First-principles data

At the MACE-MPA-0 (machine-learned potential) level, hcp vanadium metal (P6_3/mmc) (remark: without LO-TO splitting) shows a highest optical phonon frequency at Γ of 281 1/cm.
According to GGA-PBE, Bi2MnFeO6 (P4/mmm) has a ρ of 8.909 g cm⁻³, a ⟨dNN⟩ of 2.090 Å, a lattice constant a of 3.860 Å, a unit-cell parameter c of 7.815 Å and a mean distance d_avg of the 12 nearest atoms from the Bi site of 2.741 Å.
In the lab, NaBiO2 (C2/c) shows a volume of 15.60 Å³/atom (diffraction). According to GGA-PBE, NaBiO2 (P6_3/mmc) has a cell volume per atom of 19.5 A^3/atom.
At the vdW-DF-cx level, NaSi (Pm-3m) shows a computed band gap of 0.00 eV.
According to PET-MAD-S 1.6 (machine-learned potential), Hf2CN (P-3m1) (remark: without LO-TO splitting) has a highest optical phonon frequency at Γ of 694 1/cm.
Experimentally, NbAs (I41md) has a density of 7.93 g/cm³ (tetragonal) and a = 3.452, c = 11.673 Å (tetragonal NbAs-type, 300 K, powder XRD). According to GGA-PBE, NbAs (I41md) has a ρ of 7.862 g cm⁻³, a ⟨dNN⟩ of 2.631 Å, a lattice constant a of 3.474 Å, a unit-cell parameter c of 11.75 Å and a mean distance d_avg of the 6 nearest atoms from the As site of 2.636 Å.
According to LDA, ZrPtSb2Br2 (Pm) (remark: doubtful: it includes the strain energy of another functional's geometry) has an enthalpy of formation of -0.63 eV atom⁻¹.
According to PBE+D3(BJ), PbHgS2 (R3m) (6 GPa) has a cell volume per atom of 21.6 A^3/atom.
According to r²SCAN, CuBiH4 (Cmmm) has a computed band gap of 0.00 eV.
In the lab, TiO2 (C2/m) shows a = 12.179, b = 3.741, c = 6.525 Å (powder, diffraction, on the paper's own axes). In the lab, unstrained TiO2 (TiO2(B), monoclinic, C2/m) shows a density of 3.73 g/cm³. According to GGA-PBE, TiO2(B) (C2/m) (+2.4% uniaxial strain along [010]) has a lattice constant a of 12.18 Å, a lattice parameter b of 3.850 Å, a unit-cell parameter c of 6.585 Å, a ρ of 3.590 g cm⁻³, a ⟨dNN⟩ of 1.876 Å and a min. O–1NN distance of 1.778 Å.
As measured, HgTe (F-43m) has a volume of 33.70 Å³/atom (diffraction). According to WC, wurtzite mercury(II) telluride has a cell volume per atom of 35.0 A^3/atom.
At the PBE+U level, Fe2RhO4 (Fd-3m) shows a largest atomic spin magnetic moment of 4.210 Bohr magnetons.